First-principles data

Compound  Symmetry  Theory  Total magnetic moment per atom [μB/atom]  measured
RaAgAu  #47  r2SCAN meta-GGA  0.00  -
YBiNb$_2$O$_8$  #5  r2SCAN meta-GGA  0.00  -
Na$_2$SeO$_4$  #70  r²SCAN+rVV10  0.00  -
K$_2$Si$_2$O$_5$  #15  r2SCAN meta-GGA  0.00  -
ordered LaIn$_{0.25}$Al$_{0.75}$  #38  DFT (PBE)  0.00  -
Li$_3$PdSi  #160  DFT (PBEsol)  0.00  -
CsSnVO$_4$  #164  r²SCAN+rVV10  0.00  -
Cu$_2$BeF$_6$  #62  r²SCAN+rVV10  0.00  -
LuSc$_5$Rh$_4$  #123  DFT (PBEsol)  0.00  -
alpha-TiNI  Pmmn  r²SCAN+D4  0.00  -
ZrMoSi  #62  r2SCAN meta-GGA  0.00  -
SrCoO$_3$  #139  r2SCAN meta-GGA  0.60  SrCoO3 (Pm-3m): net moment = 0.5 μB/atom (on a bulk sample)
Cs2ZnBr4  Pnma  r²SCAN+rVV10  0.00  -
Al$_4$CO$_4$  #8  r2SCAN meta-GGA  0.00  -
Na2TlSbSe3  P213  r²SCAN+rVV10  0.00  -
KSrSb  #129  r2SCAN meta-GGA  0.00  -
beta-ZnC$_2$O$_4$  -  r²SCAN+D4  0.00  -
CaPtSn  #62  r2SCAN meta-GGA  0.00  -
HfTaPt6  Pmm2  DFT (PBE)  0.00  -
AlTe$_6$I$_3$  #167  r²SCAN+D4  0.00  -
Hg$_3$SnF$_6$  #14  r2SCAN meta-GGA  0.00  -
AcAgBi$_2$  #129  r2SCAN meta-GGA  0.00  -
Ag2MnZrS4  Pm  r²SCAN+rVV10  0.00  -
LaYAu  #62  DFT (PBEsol)  0.00  -